DFT results

GGA-PBEsol run on RaSb2O6 in P-31m, (10-11) surface, 11.0 Å film (remark: doubtful: the cell isn't fully relaxed) finished: ionization potential = 6.75 eV
GGA-PBEsol run on W₂TaHfSi₂ in Fmm2, #42 finished: near-Fermi-level density of states (DOS, window half-width ≈ 0.2 eV) = 0.721 states/eV per atom
r2SCAN+D3(BJ) run on SnSr₂O₂S₂(010) surface in C2/m, #12, 7.6-Å-thick slab finished: theoretical E_g (direct) = 2.484 eV
DFT-LDA run on wolframite TaInO₄(001) surface in P2/c, #13, 10.3-Å-thick slab finished: ionization potential = 7.08 eV
HSE run on Cu₂Nb, (110) film, ~10 Å thick ({100} of the parent cubic lattice), outermost Cu replaced by Ag finished: theoretical bandgap = 0.00 eV
HSEsol run on Ag₂GeSTe₂(100) surface in Cmc2₁, #36, 19.5-Å-thick slab finished: CBM depth below vacuum = 4.45 eV
BEEF-vdW run on Ga₃In₄As₂Sb₅ in P1, #1, neutral antimony on the gallium site (Sb_Ga) (next to 3 As and 3 Sb), 28-atom supercell finished: near-Fermi-level density of states (DOS, window half-width ≈ 0.4 eV) = 0.500 states/eV per atom
DFT-LDA run on RuTa₃Se₈ in Cm, #8 finished: near-Fermi-level density of states (DOS, window half-width ≈ 0.4 eV) = 0.457 states/eV per atom
GGA-PBEsol run on GaAuNi₂ in Pmma, #51 finished: volume = 12.7 Å³/atom
r2SCAN+D3(BJ) run on Ti₃LaBa₂O₉ in P2/m, #10, substitutional hafnium on the titanium site (Hf_Ti) (site 2 of 2), 1 out of 6 finished: substitution energy = -0.50 eV
GGA-PBEsol run on InCuS₂ in Pna2₁, #33 finished: compression modulus = 75 GPa [measured: InCuS2 (I-42d): bulk modulus 75 GPa]
DFT-LDA run on Sc₇Te in Cmcm, #63, substitutional sulfur on the tellurium site (S_Te), 1 out of 4 finished: near-Fermi-level density of states (DOS, window half-width ≈ 0.4 eV) = 1.390 states/eV per atom
HISS+SOC run on Hf₂S(112̄0) surface in P3̄m1, #164, 8.5-Å-thick slab finished: theoretical bandgap = 0.00 eV
DFT-LDA run on Lu₂YLaO₆ in Pmn2₁, #31 (remark: doubtful: it includes the strain energy of another functional's geometry) finished: E_f = -3.82 eV atom⁻¹
r2SCAN+D3(BJ) run on Sn₃HfS₈ in Pm, #6, substitutional antimony on the tin site (Sb_Sn) (site 2 of 3), 1 out of 6 finished: cell length a = 6.384 Å, cell length b = 3.649 Å, cell parameter along the c axis = 11.89 Å, avg. dopant–NN distance (6 neighbors) = 2.593 Å, change in cell volume per atom = 0.278 %
r2SCAN+SOC run on Ag₂Au₃Pt₂(100) surface in C2/m, #12, 9.5-Å-thick slab finished: near-Fermi-level density of states (DOS, window half-width ≈ 0.2 eV) = 0.456 states/eV per atom
HISS run on ordered Sn₀.₃Si₀.₇ in Imm2, #44, neutral tin vacancy (V_Sn) (site 1 of 3), 30-atom supercell finished: near-Fermi-level density of states (DOS, window half-width ≈ 0.4 eV) = 0.043 states/eV per atom
GGA-PBEsol run on FeMnGe(010) surface in Pmmn, #59, 5.7-Å-thick slab finished: net magnetic moment μ = 1.74 μ_B/atom
MVS run on Ca₄GeSe₅ in I4, #79 finished: theoretical width of the largest electronic gap close to E_F = 2.587 eV, theoretical occupied-unoccupied gap = 2.587 eV
HSE06+D3(BJ) run on Y₂STeSe in Cm, #8 finished: theoretical bandgap = 2.24 eV
mBEEF run on W₁₁NbTa₄Ge₄Si₂₈ in I4mm, #107 finished: near-Fermi-level density of states (DOS, window half-width ≈ 0.4 eV) = 0.227 states/eV per atom
r²SCAN run on Ti₆CN₂ in P4₂/mnm, #136, substitutional oxygen on the nitrogen site (O_N), 1 out of 8 finished: substitution energy = -1.64 eV
r²SCAN run on NbRhPtZn in I-4m2, neutral Rh-on-Zn antisite, 32-atom cell finished: average outward movement of the atoms coordinating the defect site = -0.010 Å, maximum host-atom displacement = 0.119 Å
DFT-LDA run on NbW₂TiSe₈ in P6̄m2, #187, neutral tungsten vacancy (V_W), 36-atom host supercell, chemical potentials taken from the elemental phases (remark: doubtful: it includes the strain energy of another functional's geometry) finished: defect formation enthalpy ΔH_f = 4.96 eV